crystal & space group & theory & remark & V/N [Å^3/atom] & lab value \\
\hline
B2 ZrCo & Pm$\bar{3}$m, No. 221 & revPBE & - & 17 & volume = 16.09 Å³/atom (diffraction) \\
rock-salt SnTe & Fm-3m & PBE0 & - & 32 & volume = 31.11 Å³/atom (diffraction) \\
witherite (BaCO$_3$) & - & BEEF-vdW & - & 16 & volume = 15.23 Å³/atom (diffraction) \\
half-Heusler GdPdBi & - & GGA-PBE & - & 26 & - \\
ZnSe & - & PET-OMATPES (a learned potential that was trained on r²SCAN), at its own relaxed structure and not DFT's & - & 23 & volume = 22.55 Å³/atom (diffraction) \\
NaCl-type ThN & - & AM05 & - & 17 & volume = 17.01 Å³/atom (diffraction) \\
Heusler Ni2HfAl & Fm-3m & r²SCAN+rVV10 & - & 14 & - \\
CaFe4Sb12 & Im-3 & vdW-DF-cx & - & 22 & - \\
defect chalcopyrite ZnGa$_2$S$_4$ & - & RPBE & - & 23 & - \\
wulfenite (PbMoO$_4$) & I4$_1$/a, No. 88 & optB86b-vdW & - & 15 & volume = 14.90 Å³/atom (diffraction) \\
Rb$_4$Ge(P$_2$S$_6$)$_2$ & C2/c, No. 15 & revPBE+D3 & - & 26 & volume = 27.35 Å³/atom (293 K, diffraction) \\
β-FeSe & P4/nmm, No. 129 & revTPSS & - & 19 & volume = 19.68 Å³/atom (293 K, diffraction) \\
1T-VCl$_2$ & - & revTPSS & it relaxed far from the starting structure & 27 & - \\
cubic Laves phase GdFe$_2$ & - & PET-OMATPES (a learned potential that was trained on r²SCAN), at its own relaxed structure and not DFT's & - & 17 & - \\
post-perovskite CaPtO$_3$ & - & rev-vdW-DF2 & - & 12 & volume = 11.40 Å³/atom (diffraction) \\
Cr3Si-type Mo$_3$Al & - & r²SCAN+D4 & - & 15 & - \\